Measurements on ZnO2 (Pa-3) find a band gap of 4.5 eV (nanostructure, optical measurement). Within GW (G₀W₀@HSE06), cubic ZnO2 (biaxially strained by +0.5% in the (110) plane) (remark: doubtful: the k-points may have missed a band edge, or a crossing of bands) is found to have a theoretical electronic band gap of 5.6 eV.
Within MACE-MPA-0+D3(BJ) (machine-learned potential), Cd3ZnS3Te (No. 6) (biaxially strained by -1% in the (010) plane) is found to have an E_strain of 1.102 meV/atom and a direction-averaged in-plane stress σip (positive for tension) of -0.679 GPa.
CaLaTeSe (No. 160) was studied in rev-vdW-DF2, where its DOS near EF (about ±0.2 eV) equals 0.417 states/eV per atom and its avg. Fermi velocity vF equals 5.545 10⁵ m/s.
Within r2SCAN+D3(BJ), ZrTi2SnS8 (No. 10) is found to have a formation energy of -1.3 eV per atom.
Within GGA-PBEsol, BaSr2ZrSn2O9 (No. 156) is found to have an effective mass of electrons of 0.33 m_0.
Li2MgSnSe2Te2 (No. 5) was studied in HSE06 hybrid DFT, where its effective mass of electrons equals 0.24 m_0.
Within AM05, HfNiSi (P4/nmm) is found to have a theoretical electronic band gap of 0.0 eV.
Ga3In2P4Sb (No. 8) was studied in r2SCAN+rVV10, where its atomic volume equals 24 A^3/atom.
Within r2SCAN meta-GGA, Mg2Zn2S3Te (No. 156) is found to have a lowest optical phonon frequency at Γ (imaginary shown as negative) of 40.15 1/cm, an average κL at room temperature of 6.233 W/m·K, a κL perpendicular to c at room temperature of 7.313 W/m·K, a lattice contribution to the c-axis thermal conductivity at room temperature of 4.073 W/m·K and a lattice thermal conductivity (κxx + κyy + κzz)/3 at room temperature with one isotope per element of 6.439 W/m·K.
PtHg2Zn3 (No. 123) was studied in SG4, where its theoretical electronic band gap equals 0.0 eV.
Within AM05, B3AlN3As (No. 38) (at a pressure of 1.5 GPa) is found to have an atomic volume of 9 A^3/atom.
Within r2SCAN meta-GGA, Cu2CdI4 (No. 121) (remark: without LO-TO splitting) is found to have a highest-frequency Γ mode without LO–TO splitting of 143 1/cm.
Ga3Al3P2Sb4 (No. 156) (uniaxial [11-20] strain of +0.75%) was studied in HSE06 hybrid DFT, where its theoretical electronic band gap equals 0.2 eV.
Ca2Pt3Au3Al4 (No. 65) was studied in PET-OMAD-S (machine-learned potential) (remark: doubtful: the cell and its end members may not have kept one structure), where its ΔE_mix vs. P6/mmm CaPt3Al2 and P6/mmm CaAu3Al2 equals 18.10 meV/atom.
Within HSE06 hybrid DFT, Ta3In (No. 123) is found to have an atomic volume of 19 A^3/atom.
Within SevenNet-0 (machine-learned potential), Ag2ZnPbSe4 (I-4) is found to have a stiffness matrix element C44 of 10.52 GPa, a ν (Hill average) of 0.425, a longitudinal wave velocity of the polycrystalline aggregate of 3.040 km/s, a vt (polycrystal) of 1.099 km/s and an elastic-constant Debye temperature TD of 122.1 K.